Computed values

Q: What does GGA-PBEsol give for CdMgO7V2 (C2, #5)?
A: The electron effective mass is 2.28 electron masses.

Q: What does PET-MAD-S 1.6 (machine-learned potential) give for TiW (P21/m, #11) (under biaxial strain of +1.5% in the (001) plane, other dimensions fixed) (remark: without LO-TO splitting)?
A: The highest zone-center phonon is 245 cm⁻¹.

Q: What does PET-MAD-S 1.6 (machine-learned potential) give for rock-salt carborundum (+2% isotropic strain within the (001) plane)?
A: The volume is 8.4 Å³ per atom.
Measurements on unstrained SiC (R3m) find a volume of 10.35 Å³/atom (diffraction).

Task: estimate the GGA-PBEsol result for HfSi4TiZr2 (Pmm2, #25) (external pressure of 3 GPa).
Answer: calculated band gap 0.00 eV

Task: estimate the GGA-PBEsol result for BaSrZr2O6 (Fm-3m).
Answer: formation energy -3.38 eV per atom

Task: estimate the GGA-PBE result for IrRh (Pmmm, #47) (uniaxial strain ε = -1.5% along [001]).
Answer: density of states within about 0.2 eV of the Fermi level 1.156 states/eV per atom, energy relative to the unstrained cell 5.126 meV/atom and uniaxial stress, positive in tension -7.865 GPa

Task: estimate the rigid-ion Morse (force field) result for rutile tin(IV) oxide (P42/mnm, #136).
Answer: bulk modulus 214 GPa
Experiment gives it a bulk modulus of 212.3 GPa (single crystal, 298 K, ultrasonic pulse superposition).

Q: What does MACE-MPA-0+D3(BJ) (machine-learned potential) give for ordered Hf0.5Zr0.5O2 (Pmmn, #59)?
A: The volume is 11.3 Å³ per atom.

Task: estimate the GGA-PBE result for ordered Ge0.25Si0.75 (P3m1, #156) (+2% isotropic strain within the (10-10) plane).
Answer: volume 21.9 Å³ per atom

Q: What does HSE06@PBE give for GaNbO6Pb2 (P4/mmm, #123)?
A: The calculated smallest direct gap is 2.852 eV.

Task: estimate the GW (G0W0@PBE) result for ordered Mg0.5Zn0.5O (P4/mmm, #123) (+3% isotropic strain within the (001) plane).
Answer: calculated band gap 2.78 eV
Experiment gives Mg0.5Zn0.5O (alloy) a band gap of 4.5 eV (film, metastable solid solution).

Q: What does GGA-PBE give for marcasite iron ditelluride (Pnnm, #58) (uniaxial strain ε = -1% along [010])?
A: The volume is 21.2 Å³ per atom.
When unstrained FeTe2 (Pnnm) is measured, the volume is 21.44 Å³/atom (diffraction).

Q: What does PET-OMAD-S+D3(BJ) (machine-learned potential) give for W2Mo2S7Se (Pm) (-2% uniaxial strain along [010])?
A: The energy relative to the unstrained cell is 5.035 meV/atom and the uniaxial stress, positive in tension is -4.826 GPa.

Task: estimate the MACE-MPA-0 (machine-learned potential) result for L12 Au3Ni (uniaxial strain ε = -1.5% along [110]).
Answer: volume 16.3 Å³ per atom

Task: estimate the GGA-PBE result for Ni6S2Si (I4mm, #107).
Answer: calculated band gap 0.00 eV

Q: What does PBE+U give for Li4Ni3O8W (R-3m, #166)?
A: The magnetic moment is 0.38 μB per atom.

Q: What does PET-OMat-S+D3(BJ) (machine-learned potential) give for β-trigermanium tetranitride (P63/m, #176) (uniaxial strain ε = -0.75% along [1-100])?
A: The volume is 12.5 Å³ per atom.

Q: What does GGA-PBEsol give for CaCdC2O6 (R-3) (+1.5% biaxial strain in the (10-10) plane, other dimensions held) (remark: doubtful)?
A: The hole mass (harmonic mean over directions) is 1.984 m_e.

Task: estimate the MACE-MPA-0 (machine-learned potential) result for Mg5SeTe4 (R3m).
Answer: lowest optical phonon at the zone centre (negative if imaginary) 25.16 cm⁻¹

Q: What does GW (G0W0@PBE) give for barium zirconium oxide (P4mm, #99) (cell parameters taken from PbZrO3)?
A: The calculated band gap is 4.62 eV.
Experimentally, BaZrO3 (Pm-3m) has an optical gap of 4.76 eV (assuming an indirect gap, at an unstated temperature, from a Tauc plot of transmission, on a single crystal).

Task: estimate the r2SCAN meta-GGA result for Mo3N8Ta4W (C2/m, #12) (+0.75% isotropic strain within the (010) plane).
Answer: density of states within about 0.4 eV of the Fermi level 0.395 states/eV per atom, energy relative to the unstrained cell 2.527 meV/atom and mean in-plane stress, positive in tension 5.134 GPa

Task: estimate the HSE06@PBE result for SiC7 (P-43m).
Answer: calculated band gap 3.74 eV

Task: estimate the GGA-PBEsol result for Cd2RhV (Fm-3m, #225) (remark: doubtful).
Answer: formation energy 0.22 eV per atom

Q: What does r2SCAN meta-GGA give for Cr2O6Ru (P42/mnm, #136)?
A: The largest spin moment on one atom is 2.520 μB.

Task: estimate the GGA-PBE result for ordered ZnS0.5Se0.5 (R3m, #160).
Answer: calculated smallest direct gap 1.295 eV

Q: What does PET-OMAD-S (machine-learned potential) give for CClLaN2 (P21/m, #11) (+1.5% isotropic strain within the (001) plane)?
A: The energy relative to the unstrained cell is 3.036 meV/atom and the mean in-plane stress, positive in tension is 2.001 GPa.

Q: What does r2SCAN meta-GGA give for ordered InAs0.25P0.75 (P-43m, #215) (remark: doubtful: it includes the strain energy of another functional's geometry)?
A: The formation energy is -0.38 eV per atom.

Q: What does RPBE give for nickel ([110] axis strained by -2.25%, remaining dimensions unchanged)?
A: The density of states within about 0.2 eV of the Fermi level is 1.691 states/eV per atom, the mean Fermi velocity is 2.786 10⁵ m/s, the spin polarisation near the Fermi level is -79.84 %, the largest spin moment on one atom is 0.674 μB, the energy relative to the unstrained cell is 6.065 meV/atom and the uniaxial stress, positive in tension is -8.035 GPa.
As measured, unstrained Ni (fcc, Fm-3m) has an ordered moment of 0.6 μB (for Ni, 0 K, neutron diffraction).

Task: estimate the rVV10 result for BN (P63/mmc) (+3.6% biaxial strain in the (0001) plane) (remark: doubtful).
Answer: hole mass (harmonic mean over directions) 1.227 m_e

Task: estimate the r2SCAN meta-GGA result for AlBaSi (P-6m2, #187) (-1.5% isotropic strain within the (0001) plane) (remark: without LO-TO splitting).
Answer: highest zone-center phonon 444 cm⁻¹

Q: What does rev-vdW-DF2 give for ordered PbS0.5Se0.5 (Amm2, #38)?
A: The volume is 27.2 Å³ per atom.

Task: estimate the GGA-PBE result for ZnO (P42/mnm) (+2% uniaxial strain along [001], other dimensions held).
Answer: energy relative to the unstrained cell 3.305 meV/atom and uniaxial stress, positive in tension 4.141 GPa